First-principles data

crystal; space group; case; method; remark; result; measured
wurtzite zinc(II) oxide; P6₃mc; -; DFT (PBEsol); -; "shear modulus (VRH average) 39.44 GPa; Hill-averaged Young's modulus 108.6 GPa; elastic stiffness coefficient c11 203.1 GPa; elastic stiffness coefficient c12 126.8 GPa; elastic stiffness coefficient c13 112.0 GPa"; shear modulus 45.55 GPa (wurtzite, single crystal, 293 K, Hill average from single-crystal constants, ultrasonic pulse), Young's modulus 125 GPa (ceramic, approximate, extrapolated to zero porosity, ultrasonic velocity), C11 207 GPa (hexagonal, single crystal, 293 K, ultrasonic), C12 117.7 GPa (hexagonal), C13 105.1 GPa (zincite, single crystal, 298 K)
MoRu2Al; Fm-3m; -; DFT (PBEsol); -; "elastic stiffness coefficient c44 119.3 GPa; Poisson's ratio (Voigt–Reuss–Hill average) 0.339; speed of sound (longitudinal, polycrystalline) 6.370 km/s; S-wave velocity of the polycrystalline material 3.147 km/s; Debye temperature from elastic constants 437.6 K"; -
Li2MgPb; Fm-3m; -; DFT (LDA); without LO-TO splitting; highest phonon wavenumber at q = 0 (without LO–TO splitting) 323 1/cm; -
B1 calcium selenide; -; +1.5% uniaxial strain along [001]; DFT (PBEsol); -; "mass density 3.873 g cm⁻³; mean nearest-neighbor separation 2.928 Å; minimum first-shell distance around Ca 2.928 Å; first-shell Ca bond distance (max.) 2.978 Å; average lateral strain -0.203 %"; unstrained CaSe (Fm-3m): density 3.82 g/cm³
InB2N2P; I-4m2; -; DFT (PBE); doubtful: it includes the strain energy of another functional's geometry; E_form -0.09 eV per atom; -
Cu₃Rh; Pm3̄m; -; DFT (PBE); -; "DOS near EF (about ±0.4 eV) 0.841 states/eV per atom; largest normal-mode wavenumber at the simulation cell's Brillouin-zone center 238.2 1/cm; ΔE_mix vs. Fm3̄m Rh and Fm3̄m Cu 50.13 meV per atom"; -
ScAu; R3̄m; -; DFT (PBEsol); -; "DOS near EF (about ±0.4 eV) 0.837 states/eV per atom; shear modulus (VRH average) 41.97 GPa; Hill-averaged Young's modulus 112.5 GPa; elastic stiffness coefficient c11 182.3 GPa; elastic stiffness coefficient c12 89.67 GPa; elastic stiffness coefficient c13 79.68 GPa"; -
hexagonal diamond silicon; -; -; DFT (PBEsol); -; bulk elastic modulus 94 GPa; Si (diamond, Fd-3m): bulk modulus 98 GPa
Hf₂CSn MAX phase; P6₃/mmc; -; DFT (PBEsol); -; electrical resistivity at 300 K 15.1 micro-ohm cm; -
L12 Pd3Au; Pm-3m; -; PET-OMAD-S (machine-learned potential); -; average volume per atom 15.1 Å^3/atom; -
WMoN; I4̄m2; -; DFT (PBE); doubtful: it includes the strain energy of another functional's geometry; E_form -0.18 eV per atom; -
Ir2N; Fm-3m; -; MACE-MPA-0 (machine-learned potential); -; average volume per atom 12.0 Å^3/atom; -
ordered Zr₀.₅Hf₀.₅C; P6̄m2; -; DFT (LDA); -; average volume per atom 12.2 Å^3/atom; -
LiAlSi; P4/nmm; -; PET-OMAD-S (machine-learned potential); -; average volume per atom 17.4 Å^3/atom; LiAlSi (F-43m): volume 17.38 Å³/atom (diffraction)
MoGe; P-6m2; -; DFT (PBEsol); -; "DOS near EF (about ±0.2 eV) 0.377 states/eV per atom; average electron speed at the Fermi level 4.141 10⁵ m/s; Drude ħω_p (rms average over x, y and z) 3.477 eV; Drude ħω_p (ab-plane component) 3.037 eV; intraband plasma frequency ωp (E ∥ c) 4.221 eV; orientation-averaged ρλ product 19.02 10⁻¹⁶ Ω m²"; -
TiWRuAl; F4̄3m; -; DFT (PBEsol); -; "elastic stiffness coefficient c44 92.87 GPa; Drude ħω_p (rms average over x, y and z) 5.342 eV; orientation-averaged ρλ product 7.012 10⁻¹⁶ Ω m²; Poisson's ratio (Voigt–Reuss–Hill average) 0.362; speed of sound (longitudinal, polycrystalline) 5.362 km/s; S-wave velocity of the polycrystalline material 2.495 km/s"; -